| Formula | Space group | Case | lab value | Functional | Remark | Result |
|---|---|---|---|---|---|---|
| L10 AuCu | P4/mmm | +1.6% uniaxial strain along [110] | - | rev-vdW-DF2 | - | near-Fermi-level density of states (DOS, window half-width ≈ 0.2 eV) 0.311 states/eV per atom; total energy per atom referenced to zero strain 0.854 meV per atom; axial stress under uniaxial loading (tensile positive) 0.931 GPa |
| Pt3RuSi4Ti2 | #115 | at 15 GPa | - | LDA | - | near-Fermi-level density of states (DOS, window half-width ≈ 0.2 eV) 0.393 states/eV per atom |
| S2Se2TiW | #164 | - | - | r2SCAN+rVV10 | - | near-Fermi-level density of states (DOS, window half-width ≈ 0.2 eV) 0.299 states/eV per atom; G_Hill 35.10 GPa; E_VRH 84.19 GPa; second-order elastic constant C11 161.7 GPa; second-order elastic constant C12 19.69 GPa; second-order elastic constant C13 17.84 GPa |
| Ta2TiMoSi4 | Pmm2 | +0.5% uniaxial strain along [010] | - | PBEsol | - | near-Fermi-level density of states (DOS, window half-width ≈ 0.2 eV) 0.434 states/eV per atom; total energy per atom referenced to zero strain 0.200 meV per atom; axial stress under uniaxial loading (tensile positive) 0.994 GPa |
| MnIr2Zn | P4/mmm | - | - | vdW-DF-cx | not the ground state | near-Fermi-level density of states (DOS, window half-width ≈ 0.2 eV) 0.794 states/eV per atom; ⟨v_F⟩ 4.126 10⁵ m/s; spin polarization near E_F 17.41 %; highest spin moment of any atom 0.757 Bohr magnetons |
| NiPt | #38 | - | Ni0.5Pt0.5 (alloy, Fm-3m): ordered moment 0.28 μB (for Ni, magnetic diffuse neutron scattering) | WC | - | near-Fermi-level density of states (DOS, window half-width ≈ 0.2 eV) 1.686 states/eV per atom; spin polarization near E_F -67.27 %; highest spin moment of any atom 0.825 Bohr magnetons |
| GaNiPtSc | #186 | - | - | PBEsol | - | near-Fermi-level density of states (DOS, window half-width ≈ 0.2 eV) 0.650 states/eV per atom |
| MgAuSb | F-43m | +2% biaxial strain in the (001) plane | - | PBEsol | - | near-Fermi-level density of states (DOS, window half-width ≈ 0.2 eV) 0.182 states/eV per atom; ⟨v_F⟩ 6.977 10⁵ m/s; total energy per atom referenced to zero strain 4.469 meV per atom; direction-averaged in-plane stress σ_ip (positive for tension) 1.604 GPa |